{"formula": "monoclinic In2GaAl3Sb2As4", "sg": "Cm", "xc": "r2SCAN meta-GGA", "density [g/cm³]": 4.792, "mean distance to the nearest neighbour [Å]": 2.519, "lattice constant a [Å]": 13.98, "lattice constant b [Å]": 4.230, "lattice constant c [Å]": 11.97, "β of the conventional cell [°]": 115.3}
{"formula": "L12 PtFe3", "sg": "Pm-3m", "case": "(111) surface, 4.3 Å film", "xc": "DFT (PBEsol)", "work function [eV]": 4.80}
{"formula": "monoclinic ordered Ge0.375Si0.625", "sg": "Pm", "case": "As_Si defect (site 1 of 5), 1-in-20 replacement", "xc": "r2SCAN meta-GGA", "lattice constant a [Å]": 5.511, "lattice constant b [Å]": 3.912, "lattice constant c [Å]": 7.799, "mean distance from the doped site to its 4 nearest neighbours [Å]": 2.451, "change in volume per atom [%]": 0.114}
{"formula": "alpha-cristobalite silica", "sg": "P41212", "case": "(100)-oriented surface, 5.0-Å-thick slab", "xc": "DFT (PBEsol)", "ionization potential [eV]": 8.59, "observed": "SiO2 (amorphous): ionisation energy = 9.4 eV"}
{"formula": "GaAl2As2Sb", "sg": "P3m1", "case": "neutral Ga-on-Al antisite (next to 1 As and 3 Sb), 24-atom cell", "xc": "HSE06 hybrid DFT", "calculated widest gap near the Fermi level [eV]": 0.633, "calculated gap between filled and empty levels [eV]": 0.633}
{"formula": "tetragonal AgCu", "sg": "P4/nmm", "xc": "DFT (PBEsol)", "density of states within about 0.2 eV of the Fermi level [states/eV per atom]": 0.280, "mean Fermi velocity [10⁵ m/s]": 10.93}
{"formula": "monoclinic ordered W0.75Mo0.25Si2", "sg": "P2/m", "case": "Mn_W defect (site 1 of 2), 1-in-6 replacement", "xc": "SevenNet-l3i5 (machine-learned potential)", "substitution energy [eV]": 0.07}
{"formula": "orthorhombic HInO2", "sg": "Pmn21", "xc": "PBEsol+D3(BJ)", "calculated smallest direct gap [eV]": 1.977, "observed": "optical gap = 3.7 eV (at an unstated temperature, by diffuse reflectance, on a powder)"}
{"formula": "tetragonal Pt2AgZn", "sg": "P4/mmm", "case": "Al_Ag defect, 1-in-8 replacement", "xc": "PET-MAD-S 1.6 (machine-learned potential)", "substitution energy [eV]": -2.19}
{"formula": "trigonal ordered Si0.5Ge0.25Sn0.25", "sg": "P3m1", "xc": "MACE-MPA-0 (machine-learned potential)", "volume [Å³ per atom]": 24.7}
{"formula": "orthorhombic FeAl6", "sg": "Cmcm", "xc": "revTPSS", "density of states within about 0.4 eV of the Fermi level [states/eV per atom]": 0.333}
{"formula": "GaAlN2", "sg": "P3m1", "case": "(11-20) surface, 4.8 Å film", "xc": "r2SCAN+rVV10", "electron affinity [eV]": 3.83}
{"formula": "rhombohedral MnZrO3", "sg": "R3c", "xc": "DFT (PBE)", "largest spin moment on one atom [μB]": 3.962}
{"formula": "rhombohedral bismuth", "case": "Sn_Bi defect, dopant: Sn, 3.12%", "xc": "DFT (PBE)", "lattice constant a [Å]": 4.563, "lattice constant c [Å]": 12.23, "mean distance from the doped site to its 3 nearest neighbours [Å]": 3.061, "change in volume per atom [%]": -0.197}
{"formula": "hexagonal Ta5Si3", "sg": "P63/mcm", "case": "Sc substituting for Ta (8-fold site), 1 in 20", "xc": "PET-OMat-S (machine-learned potential)", "substitution energy [eV]": 0.05}
{"formula": "GeSi2N4", "sg": "P21/m", "case": "(010) surface, 7.5 Å film", "xc": "DFT (PBE)", "ionization potential [eV]": 5.82}
{"formula": "monoclinic ordered Mg0.6Zn0.4O", "sg": "C2/m", "case": "Vac_O× defect (next to 5 Mg and 1 Zn), 30 atoms/cell", "xc": "PBE0@PBE", "calculated widest gap near the Fermi level [eV]": 4.193, "calculated gap between filled and empty levels [eV]": 4.193}
{"formula": "orthorhombic tantala", "sg": "Cmmm", "case": "(110)-oriented surface, 7.4-Å-thick slab", "xc": "DFT (PBE)", "electron affinity [eV]": 3.85, "observed": "Ta2O5 (phase not stated): electron affinity = 3.3 eV"}
{"formula": "orthorhombic TiVGe2Si2", "sg": "F222", "case": "Va_Ge× defect, 36 atoms/cell", "xc": "r2SCAN meta-GGA", "density of states within about 0.4 eV of the Fermi level [states/eV per atom]": 0.408}
{"formula": "tetragonal ordered In0.5Ga0.5N", "sg": "P-4m2", "case": "Vac_Ga× defect, 32 atoms/cell", "xc": "DFT (PBEsol)", "net spin moment of the cell [μB]": 2.983, "largest spin moment on one atom [μB]": 0.393}
{"formula": "triclinic Sn6S3SeTe2", "sg": "P-1", "case": "Se_S× defect (site 2 of 2), 24 atoms/cell", "xc": "HSE06 hybrid DFT", "remark": "doubtful: the step to a band edge, which was taken from another method's bands, may not hold here", "calculated gap between filled and empty levels [eV]": 0.000}
{"formula": "hexagonal ordered InSe0.5S0.5", "sg": "P-6m2", "case": "Sb_Se defect, 1-in-8 replacement", "xc": "PET-OMat-S+D3(BJ) (machine-learned potential)", "substitution energy [eV]": 1.94}
{"formula": "tetragonal K2HgO2", "sg": "I4/mmm", "xc": "DFT (PBEsol)", "volume [Å³ per atom]": 21.1, "observed": "volume = 21.47 Å³/atom (diffraction)"}
{"formula": "magnesium iodide", "case": "Br_I defect in a sheet, 1-in-24 replacement", "xc": "HSE06 hybrid DFT", "calculated widest gap near the Fermi level [eV]": 4.614, "calculated gap between filled and empty levels [eV]": 4.614}